{"formula": "SrIr2CuGa4", "sg": "R-3m", "case": "(11-20) surface, 10.6 Å film", "xc": "r2SCAN+SOC", "remark": "doubtful: it includes the strain energy of another functional's geometry", "surface energy [J/m2]": 1.07}
{"formula": "Y3Zn4Al7", "sg": "P-1", "case": "neutral Y-on-Al antisite (next to 5 Al, 2 Y and 3 Zn), 28-atom cell", "xc": "HSE", "density of states within about 0.4 eV of the Fermi level [states/eV per atom]": 0.321}
{"formula": "AsBa2", "sg": "#139", "case": "(100) face, 7.4 Å thick film", "xc": "optB88-vdW", "calculated band gap [eV]": 0.00}
{"formula": "BaCu", "sg": "#166", "xc": "r²SCAN", "lattice constant a [Å]": 4.453, "lattice constant c [Å]": 25.05}
{"formula": "NbW4Zr", "sg": "#216", "case": "substitutional Hf impurity at the W site, 1-in-16 replacement", "xc": "LDA", "remark": "doubtful: it includes the strain energy of another functional's geometry", "substitution energy [eV]": 0.21}
{"formula": "CuGa4Ir3Sr2", "sg": "#115", "xc": "GGA-PBEsol", "bulk modulus [GPa]": 110}
{"formula": "chalcopyrite-type ZGP", "case": "substitutional Rh impurity at the Ge site, 1-in-10 replacement", "xc": "DD-RSH-CAM", "calculated widest gap near the Fermi level [eV]": 0.314, "net spin moment of the cell [μB]": 1, "largest spin moment on one atom [μB]": 0.339, "experimental value": "undoped ZnGeP2 (I-42d): band gap = 2.0 eV (single crystal, absorption edge and electroreflectance)"}
{"formula": "Ga4B2As5Sb", "sg": "P3m1", "xc": "r²SCAN", "lattice constant a [Å]": 3.869, "lattice constant c [Å]": 19.12}
{"formula": "Ca2LaRh", "sg": "#63", "xc": "PET-OMAD-S (machine-learned potential)", "bulk modulus [GPa]": 30}
{"formula": "In2GaAl2As5", "sg": "C2", "case": "(100) surface, 9.2 Å film", "xc": "HSE", "electron affinity [eV]": 3.48}
{"formula": "Br6Fr2W", "sg": "#225", "case": "(111) face, 6.2 Å thick film", "xc": "r²SCAN", "work function [eV]": 4.03}
{"formula": "Cr2In3O12Sc", "sg": "#38", "xc": "r²SCAN", "remark": "doubtful", "hole mass (harmonic mean over directions) [m_e]": 1.458}
{"formula": "H6K2Mn", "sg": "#225", "case": "(110) face, 5.7 Å thick film", "xc": "r2SCAN+rVV10", "ionization energy [eV]": 5.99}
{"formula": "cesium monouranate (Cs2UO4)", "sg": "#139", "case": "(100) face, 10.9 Å thick film", "xc": "GGA-PBEsol", "electron affinity [eV]": 2.35}
{"formula": "ordered CdS0.4Se0.6", "sg": "#160", "case": "(11-20) face, 8.5 Å thick film", "xc": "rev-vdW-DF2", "calculated band gap [eV]": 1.43}
{"formula": "chalcopyrite silver gallium diselenide", "sg": "#122", "case": "substitutional Ir impurity at the Ag site, 1-in-8 replacement", "xc": "r²SCAN", "remark": "doubtful: the moment doesn't fit the electron count, so bands are partly filled on this k-mesh", "net spin moment of the cell [μB]": 1.259, "largest spin moment on one atom [μB]": 0.710}